Computed values

Compound, Space group, Case, Method, Remark, Result, experiment
Ga1 I4 Y1, C2/m, -, rVV10, -, E_f -1.42 eV atom⁻¹, -
Al1 Ga1 N3 Sc1, I4mm, +1.6% strain applied along the [001] axis, PBEsol on HSE06 bands + SOC, -, electron mobility averaged over all directions at 300 K 252.1 cm² V⁻¹ s⁻¹; electron mobility along the stress direction at 300 K 0.974 cm² V⁻¹ s⁻¹; average electron mobility perpendicular to the stress at 300 K 377.7 cm² V⁻¹ s⁻¹; hole mobility μh at 300 K (averaged over directions) 189.5 cm² V⁻¹ s⁻¹; hole mobility along the stress direction at 300 K 72.12 cm² V⁻¹ s⁻¹; mean hole mobility transverse to the applied stress at 300 K 248.2 cm² V⁻¹ s⁻¹, -
C1 Ge3 Si4, P4̄m2, -, r²SCAN+rVV10+SOC, -, atomic volume 18.0 Å3/atom, -
Mo1 P2 Si2 Ta1, P4mm, -, PBEsol, -, C33 414.0 GPa; C44 111.8 GPa; polarization-averaged intraband plasma energy 3.459 eV; intraband plasma energy for polarisation parallel to the basal plane 3.543 eV; ωp ∥ c 3.286 eV; direction-averaged ρλ 18.04 10⁻¹⁶ Ω m², -
tetradymite-type Bi2Te2Se, R-3m, +5.4% shear strain between [11-20] and [1-100], rev-vdW-DF2, without LO-TO splitting, maximum zone-center phonon frequency (no LO-TO splitting) 145 cm⁻¹, "unstrained Bi2Te2Se (R-3m): highest zone-centre phonon = 154.7 cm⁻¹ (4 K, Raman scattering)"
Be1 S2 Se2 Zn3, Amm2, -, HSE06, -, "calculated direct gap Eg,dir 3.115 eV; harmonic mean of the directional hole effective masses 0.395 mₑ", -
RhCuTe4, P2/m, -, HSE06, without LO-TO splitting, maximum zone-center phonon frequency (no LO-TO splitting) 232 cm⁻¹, -
In2 Ir1 Mg4 Pd1, P6̄m2, lattice fixed to that of Mg₄IrNiIn₂, optB88-vdW, -, density of electronic states g(E) within roughly 0.2 eV on either side of the Fermi level 0.494 states/eV per atom, -
Tl2HSBr, P21/m, -, MACE-MPA-0 (machine-learned potential), -, E_f -0.58 eV atom⁻¹, -
6H-SiC, P6₃mc, "biaxial ε∥ = +0.8%, (0001) plane", r2SCAN, -, elastic strain energy 2.477 meV/atom; half-trace of the in-plane stress tensor (compression negative) 4.833 GPa, -
Mg6 Pd2 Zn1, P3̄m1, -, PET-MAD-S 1.6 (machine-learned potential), -, C44 18.00 GPa; ν (Hill average) 0.324; longitudinal sound speed in the polycrystalline material 4.613 km/s; transverse sound velocity vt of the polycrystalline aggregate 2.355 km/s; θD from the mean sound velocity 301.0 K, -
Cs1 Li2 Sb1, Pmmn, -, DD-RSH-CAM, -, calculated band gap 1.77 eV, -
Hg1 S6 Te2 Zn7, P3m1, "biaxial ε∥ = +2%, (0001) plane", EV93, -, "calculated direct gap Eg,dir 0.679 eV", -
Bi1 Na1 Zn1, P6₃mc, -, PBEsol, without LO-TO splitting, maximum zone-center phonon frequency (no LO-TO splitting) 176 cm⁻¹, -
Ti3Cu4, I4/mmm, -1% uniaxial strain along [001], r2SCAN, -, a-axis lattice constant 3.125 Å; lattice constant c 19.58 Å; mass per unit volume 6.909 g/cm³; average distance from each atom to its closest neighbor 2.574 Å; smallest first-neighbour distance of copper 2.541 Å; first-shell Cu bond distance (max.) 3.125 Å, "unstrained Ti3Cu4 (Ti3Cu4 type, I4/mmm): a = 3.126 Å"
Cd4 Hg1 S4 Te1, I4̄m2, -, r2SCAN, -, calculated band gap 0.64 eV, -
F2 Mg1 Sr1, R3̄m, -, LDA, -, density of electronic states g(E) within roughly 0.2 eV on either side of the Fermi level 0.268 states/eV per atom; mean carrier speed at the Fermi energy 5.892 10⁵ m/s; modulus of rigidity (Hill average) 18.86 GPa; Hill Young's modulus EH 50.58 GPa; C11 69.49 GPa; C12 43.48 GPa, -
Ag2 Ni1 Sn2, P6̄m2, -, HSE06, without LO-TO splitting, maximum zone-center phonon frequency (no LO-TO splitting) 201 cm⁻¹, -
Cs2KH6N3, Cm, -, HSE06, -, calculated band gap 3.18 eV, -
MnCuZn6, P4/mmm, +2% biaxial strain in the (001) plane, HSE06, -, wavenumber of the lowest-lying optical phonon at the Brillouin zone centre (negative if imaginary) 52.46 cm⁻¹, -
F6 Ni1 Ta1, Fm3̄m, -, PET-OMat-S (machine-learned potential), doubtful: the cell is unstable against strain in DFT, modulus of rigidity (Hill average) 5.31 GPa; Hill Young's modulus EH 15.29 GPa; C11 54.13 GPa; C12 36.49 GPa; C44 3.73 GPa; ν (Hill average) 0.440, -
Br1 Cl2 Rb3, P3̄m1, -, SevenNet-0+D3(BJ) (machine-learned potential), -, modulus of rigidity (Hill average) 8.53 GPa; Hill Young's modulus EH 21.29 GPa; C11 23.03 GPa; C12 6.53 GPa; C13 11.08 GPa; C33 24.52 GPa, -
scheelite-type CaMoO₄, I4₁/a, "biaxial ε∥ = -0.5%, (110) plane", r2SCAN, -, elastic strain energy 0.296 meV/atom; half-trace of the in-plane stress tensor (compression negative) -0.722 GPa, -
As2 Ba1 Ru1, R3̄m, -, HSE06, -, atomic volume 22.2 Å3/atom, -